- BaSeBr (Immm): r²SCAN lattice parameter a 4.647 Å, b 6.185 Å, c lattice constant 15.46 Å, ρ 4.426 g/cm3, average nearest-neighbour interatomic distance 2.993 Å, shortest Se–X distance (X in the first shell) 2.403 Å
- TiP-type ZrAs, at 5 GPa: r²SCAN lattice parameter a 3.778 Å, c lattice constant 12.78 Å, ρ 6.987 g/cm3, average nearest-neighbour interatomic distance 2.674 Å, shortest Zr–X distance (X in the first shell) 2.643 Å, distance from Zr to its farthest first-shell neighbor 2.767 Å [measured: ZrAs (P63/mmc) at ambient pressure: a = 3.805 Å (powder X-ray diffraction)]
- anti-NiAs-type NbN: r²SCAN lattice parameter a 2.970 Å, c lattice constant 5.581 Å, ρ 8.330 g/cm3, average nearest-neighbour interatomic distance 2.211 Å, average distance between Nb and its 6 nearest neighbours 2.211 Å [measured: a = 2.97, c = 5.55 Å (δ'); NbN (phase not stated): density = 8470 kg/m³]
- Ga3P2As (I-4m2): r²SCAN lattice parameter a 3.905 Å, c lattice constant 16.55 Å, ρ 4.554 g/cm3, average nearest-neighbour interatomic distance 2.381 Å, shortest As–X distance (X in the first shell) 2.428 Å, distance from As to its farthest first-shell neighbor 2.428 Å
- TiIrCu (Cmcm), at 7.5 GPa: PBEsol lattice parameter a 3.019 Å, b 12.74 Å, c lattice constant 4.135 Å, ρ 12.68 g/cm3, average nearest-neighbour interatomic distance 2.554 Å, shortest Cu–X distance (X in the first shell) 2.546 Å
- RbPtO₆Cl (P312), under uniaxial strain of +0.5% in the [0001] direction: r²SCAN lattice parameter a 4.894 Å, c lattice constant 6.379 Å, ρ 5.169 g/cm3, average nearest-neighbour interatomic distance 1.869 Å, shortest Pt–X distance (X in the first shell) 1.985 Å, distance from Pt to its farthest first-shell neighbor 1.985 Å
- wurtzite GaP, -1.5% equibiaxial strain in (112̄0): r²SCAN lattice parameter a 3.805 Å, c lattice constant 6.241 Å, ρ 4.224 g/cm3, average nearest-neighbour interatomic distance 2.334 Å, shortest P–X distance (X in the first shell) 2.334 Å, distance from P to its farthest first-shell neighbor 2.347 Å [measured: GaP (P63mc): a = 3.839, c = 6.34 Å (nanostructure, powder X-ray diffraction); unstrained GaP (zincblende, F-43m): density = 4.13 g/cm³ (300 K)]
- CoPtSe4 (P2/m): r²SCAN+rVV10 lattice parameter a 5.012 Å, b 3.622 Å, c lattice constant 6.298 Å, ρ 8.278 g/cm3, average nearest-neighbour interatomic distance 2.396 Å, lattice angle β of the conventional cell 90.61 degrees
- YRuIr (Imma), +1.5% equibiaxial strain in (001): r²SCAN lattice parameter a 5.239 Å, b 5.484 Å, c lattice constant 7.490 Å, ρ 11.80 g/cm3, average nearest-neighbour interatomic distance 2.787 Å, shortest Ir–X distance (X in the first shell) 2.665 Å
- Ti₅Ru (Cmmm): r²SCAN lattice parameter a 4.524 Å, b 13.94 Å, c lattice constant 3.093 Å, ρ 5.798 g/cm3, average nearest-neighbour interatomic distance 2.658 Å, shortest Ru–X distance (X in the first shell) 2.550 Å
- BaCaMo4O8 (Amm2): r²SCAN lattice parameter a 10.21 Å, b 3.369 Å, c lattice constant 9.671 Å, ρ 6.881 g/cm3, average nearest-neighbour interatomic distance 2.113 Å, shortest Ca–X distance (X in the first shell) 2.360 Å
- Y3Sc2InN6 (C2/m), +1.2% uniaxial strain along [010]: r²SCAN lattice parameter a 10.54 Å, b 4.819 Å, c lattice constant 6.664 Å, ρ 5.742 g/cm3, average nearest-neighbour interatomic distance 2.293 Å, shortest Sc–X distance (X in the first shell) 2.228 Å
- LaCo4Al (Cmmm): r²SCAN lattice parameter a 5.076 Å, b 9.237 Å, c lattice constant 3.981 Å, ρ 7.146 g/cm3, average nearest-neighbour interatomic distance 2.519 Å, average distance between Al and its 8 nearest neighbours 2.659 Å
- NiPtAl₂ (P4/mmm): r²SCAN lattice parameter a 4.057 Å, c lattice constant 3.207 Å, ρ 9.682 g/cm3, average nearest-neighbour interatomic distance 2.586 Å, shortest Pt–X distance (X in the first shell) 2.586 Å, distance from Pt to its farthest first-shell neighbor 3.207 Å
- V₅Pb (Cmmm): PBEsol lattice parameter a 4.384 Å, b 12.47 Å, c lattice constant 3.189 Å, ρ 8.802 g/cm3, average nearest-neighbour interatomic distance 2.525 Å
- Ca₃SeC₃ (P6̄m2), +2% equibiaxial strain in (0001): HSE06 lattice parameter a 4.166 Å, c lattice constant 9.195 Å, ρ 2.826 g/cm3, average nearest-neighbour interatomic distance 2.148 Å, shortest C–X distance (X in the first shell) 1.327 Å, distance from C to its farthest first-shell neighbor 1.327 Å
- NbIrCo (P63/mmc): r²SCAN lattice parameter a 4.232 Å, c lattice constant 5.344 Å, ρ 13.79 g/cm3, average nearest-neighbour interatomic distance 2.519 Å, shortest Co–X distance (X in the first shell) 2.443 Å, distance from Co to its farthest first-shell neighbor 2.785 Å
- MoPt₂ (Immm), +1.6% equibiaxial strain in (100): r²SCAN lattice parameter a 2.730 Å, b 4.018 Å, c lattice constant 8.438 Å, ρ 17.44 g/cm3, average nearest-neighbour interatomic distance 2.730 Å, shortest Mo–X distance (X in the first shell) 2.730 Å [measured: MoPt2 (Immm): a = 2.765, b = 3.938, c = 8.296 Å (diffraction, on the paper's own axes)]
- Mg₃BN₃ (P4/mmm): r²SCAN lattice parameter a 3.077 Å, c lattice constant 7.845 Å, ρ 2.811 g/cm3, average nearest-neighbour interatomic distance 1.749 Å, shortest Mg–X distance (X in the first shell) 2.016 Å, distance from Mg to its farthest first-shell neighbor 2.248 Å [measured: Mg3BN3 (hexagonal, Mg3BN3(I), low-pressure phase, P63/mmc): density = 2.39 g/cm³]
- Sr4SeTe3 (Cmmm): HSE06 lattice parameter a 9.330 Å, b 13.19 Å, c lattice constant 4.659 Å, ρ 4.707 g/cm3, average nearest-neighbour interatomic distance 3.262 Å, average distance between Te and its 6 nearest neighbours 3.319 Å
- Hf2ZnN (R-3m): r²SCAN lattice parameter a 3.214 Å, c lattice constant 20.62 Å, ρ 11.78 g/cm3, average nearest-neighbour interatomic distance 2.396 Å, shortest N–X distance (X in the first shell) 2.239 Å, distance from N to its farthest first-shell neighbor 2.239 Å
- rock-salt NaF: r²SCAN lattice parameter a 4.595 Å, ρ 2.875 g/cm3, average nearest-neighbour interatomic distance 2.297 Å, average distance between F and its 6 nearest neighbours 2.297 Å [measured: a = 4.62 Å (298 K, x-ray diffraction), density = 2.802 g/cm³ (NaCl structure)]
- MgLa₂TiO₆ (C2/m): HSE06 lattice parameter a 9.610 Å, b 5.524 Å, c lattice constant 5.576 Å, ρ 6.130 g/cm3, average nearest-neighbour interatomic distance 2.042 Å, lattice angle β of the conventional cell 125.3 degrees
- SrW2O6 (C2/m), -1% biaxial strain in the (001) plane: HSE06 lattice parameter a 5.023 Å, b 8.715 Å, c lattice constant 5.698 Å, ρ 7.360 g/cm3, average nearest-neighbour interatomic distance 1.958 Å, shortest O–X distance (X in the first shell) 1.868 Å
- CuO (P4₂/mmc): r²SCAN lattice parameter a 2.895 Å, c lattice constant 5.122 Å, ρ 6.153 g/cm3, average nearest-neighbour interatomic distance 1.933 Å, shortest Cu–X distance (X in the first shell) 1.933 Å, distance from Cu to its farthest first-shell neighbor 1.933 Å [measured: CuO (C2/c): density = 6.45 g/cm³ (298 K)]
- Nb5WC3 (P3m1): r²SCAN lattice parameter a 3.121 Å, c lattice constant 14.74 Å, ρ 9.139 g/cm3, average nearest-neighbour interatomic distance 2.178 Å
- Mg₂HfZrN₄ (P2/m), +3.6% equibiaxial strain in (010): r²SCAN lattice parameter a 5.630 Å, b 3.157 Å, c lattice constant 5.729 Å, ρ 6.490 g/cm3, average nearest-neighbour interatomic distance 2.248 Å, shortest Zr–X distance (X in the first shell) 2.232 Å
- Sr₂YAgSe₄ (P2/m), at 4 GPa: r²SCAN lattice parameter a 7.183 Å, b 4.190 Å, c lattice constant 7.240 Å, ρ 5.574 g/cm3, average nearest-neighbour interatomic distance 2.892 Å, shortest Y–X distance (X in the first shell) 2.839 Å
- SnGe₄Se₄Te (R3m), +0.75% equibiaxial strain in (0001): r²SCAN lattice parameter a 4.059 Å, c lattice constant 53.71 Å, ρ 5.543 g/cm3, average nearest-neighbour interatomic distance 2.717 Å, shortest Se–X distance (X in the first shell) 2.668 Å, distance from Se to its farthest first-shell neighbor 3.164 Å
- Ti2RuZn (P4/mmm), -1% uniaxial strain along [001]: r²SCAN lattice parameter a 3.097 Å, c lattice constant 6.156 Å, ρ 7.373 g/cm3, average nearest-neighbour interatomic distance 2.665 Å, shortest Zn–X distance (X in the first shell) 2.702 Å, distance from Zn to its farthest first-shell neighbor 2.702 Å
- ScNbGe (P4/nmm): r²SCAN lattice parameter a 3.921 Å, c lattice constant 7.413 Å, ρ 6.132 g/cm3, average nearest-neighbour interatomic distance 2.798 Å
- YSc₅AlN₇ (R3m), under uniaxial strain of -3% in the [11̄00] direction: r²SCAN lattice parameter a 3.120 Å, c lattice constant 54.73 Å, ρ 4.648 g/cm3, average nearest-neighbour interatomic distance 2.185 Å, shortest Al–X distance (X in the first shell) 2.061 Å, distance from Al to its farthest first-shell neighbor 2.179 Å